| Crystal | Space group | Case | Functional | Result | experiment |
|---|---|---|---|---|---|
| WC-type NbN | P-6m2, no. 187 | uniaxially strained by -2% along [11-20] | DFT (PBEsol) | V/N 10.5 Å³ per atom | unstrained NbN (P-6m2): volume = 10.44 Å³/atom (diffraction) |
| zinc blende CdTe | F-43m, no. 216 | - | PBE+SOC | hole conductivity effective mass (directional harmonic mean) 0.101 m₀ | hole mass = 0.72 m_e |
| stishovite (SiO2) | - | - | SCAN | computed electronic band gap 6.33 eV | optical gap = 8.75 eV (single crystal, 290 K, optical absorption threshold) |
| AlGaInN3 | P3m1, no. 156 | (0001) biaxial strain, ε = -2.4% | DFT (PBEsol) | GH 82.02 GPa; E_VRH 215.8 GPa; c11 332.9 GPa; c12 135.7 GPa; c13 103.2 GPa | - |